Calculated properties

We ran PW91 on a neutral fluorine-site vacancy in PtCs₂F₆ in Fm3̄m, #225 (calculated in a cell of 36 atoms) and found that its total spin magnetic moment of the cell is 1 μ_B and its largest single-site spin moment (m_max) is 0.645 μ_B.
In the lab, bulk AlAs (zinc blende, F-43m) shows a smallest direct gap of 2.9 eV (photoresponse of surface barrier contact). We ran revPBE on the wurtzite AlAs (101̄0) surface (slab thickness = 13.9 Å) and found that its calculated lowest direct bandgap is 1.749 eV.
We ran DFT (PBEsol) on a (100)-oriented film of Au₃K₂ (roughly 7 angstroms thick) (remark: doubtful) and found that its density of electronic states g(E) within roughly 0.2 eV on either side of the Fermi level is 0.358 states/eV per atom.
When Al₂ScYN₄ in Pmm2, #25 is calculated with PET-OMat-S+D3(BJ) (machine-learned potential), the atomic volume is 10.6 Å³ per atom.
When the GaInS₂ (100) surface in Pmn2₁, #31 (slab thickness = 3.8 Å) is calculated with WC, the calculated lowest direct bandgap is 1.345 eV.
Experiment gives NbC (Fm-3m) a work function of 3.8 eV. We ran DFT (PBE) on the (001) surface of rock-salt NbC in Fm-3m (17.8 Å film) and found that its electron work function is 3.66 eV.
We ran WC on the MoP₂ (010) surface in Cmc2₁, #36 (slab thickness = 11.2 Å) and found that its electron work function is 4.84 eV.
When a neutral selenium-site vacancy (next to 3 Mo) in MoNbS₂Se₂ in P3m1, #156 (calculated in a cell of 24 atoms) is calculated with r²SCAN+D3(BJ), the mean radial displacement of the defect's first coordination shell (positive outward) is -0.024 angstrom and the max. displacement of host atoms is 0.065 angstrom.